Simulation summary

InGa2P2As in Cm by r²SCAN+D3(BJ) (remark: doubtful: it includes the strain energy of another functional's geometry) => formation energy -0.4 eV/atom
SnPtS4 in P2/m, -2.25% biaxial strain in the (001) plane, other dimensions held by GW (G0W0 from PBE) => calculated min. direct gap 1.659 eV
SnGeSSe in Pm, -2% biaxial strain in the (001) plane by HSE06@PBE => calculated energy gap 0.8 eV
Sn2GeSi5 in Cm by r²SCAN => mean atomic volume 24 A^3/atom
Li3Sb (lithium antimonide) in Fm-3m by PBE => calculated min. direct gap 2.309 eV [measured: Li3Sb (Fm-3m): smallest direct gap 3.1 eV (film, optical)]
TiMoN2 in P-3m1 by PET-OMat-S (machine-learned potential) => bulk modulus B0 299 GPa
half-Heusler ScAuSn by HSE06 => calculated energy gap 0.3 eV
Hg4SSe3 in Cm by PBE (remark: doubtful) => formation energy -0.2 eV/atom
GaAlN2 in P3m1, P3m1 chemical order, 17% hetero-pairs by PBE => mean atomic volume 11 A^3/atom
TiSiC2 in P63mc, -2% biaxial strain in the (0001) plane by PBEsol => strain along the (0001) plane normal 1.974 %
WCrO6 in P4/mmm by PBEsol => DOS within ~0.2 eV of EF 0.501 states/eV per atom
WMoS2Se2, sheet, +0.8% uniaxial strain along the shortest lattice vector by Stillinger-Weber (force field) => lowest ω_opt(Γ) (< 0 if imaginary) 127.0 cm⁻¹
TaW3C2 in P6_3/mmc, (10-10) plane strained biaxially by -1.5% by PBEsol => DOS within ~0.4 eV of EF 0.669 states/eV per atom, E(ε) − E(0) 8.188 meV atom⁻¹, average in-plane normal stress (+ tensile, − compressive) -6.231 GPa
NaYCr2O6 in Pmn2_1 by PBE+U => largest atomic spin magnetic moment 2.170 μB
CuGaO2 (copper gallium oxide) in P3m1 by SevenNet-0 (machine-learned potential) => Voigt–Reuss–Hill shear modulus 18.14 GPa, Young's modulus (Voigt–Reuss–Hill average) 51.63 GPa, elastic constant C11 146.3 GPa, elastic constant C12 106.8 GPa, elastic constant C13 87.04 GPa, elastic constant C33 150.3 GPa
CdRuP2 in R3m by r²SCAN => formation energy 0.0 eV/atom